(010) BaPtBi3 surface in Pmn2_1, No. 31, 6.5 Å thick film / r²SCAN+D3(BJ) (remark: doubtful) / work function: 3.31 eV
(100) Ta4Mo surface in I4/m, No. 87, 10.9 Å thick film / r²SCAN+D3(BJ) / work function: 4.02 eV
(10-10) FeAl6Ge2 surface in P-62m, No. 189, 17.5 Å thick film / HSE12 (remark: doubtful) / work function: 3.98 eV
(110) Ti2NbPd surface in P4/mmm, No. 123, 6.7 Å thick film / r2SCAN / work function: 4.14 eV
(001) rock-salt indium monoselenide surface, 11.6 Å thick film / HSE12s (remark: doubtful) / work function: 4.27 eV; vs measured: InSe (R3m): work function = 4.5 eV ((001) face, XPS secondary-electron cutoff)
(11-20) V4InC2As surface in P-6m2, No. 187, 6.0 Å thick film / HSE06 / work function: 4.07 eV
(010) Rh4NiZn surface in C2/m, No. 12, 15.7 Å thick film / HSE06 / work function: 4.18 eV
CoPtCuAl5 in P4mm, (110) surface, 8.0 Å film / r²SCAN+rVV10 / work function: 4.77 eV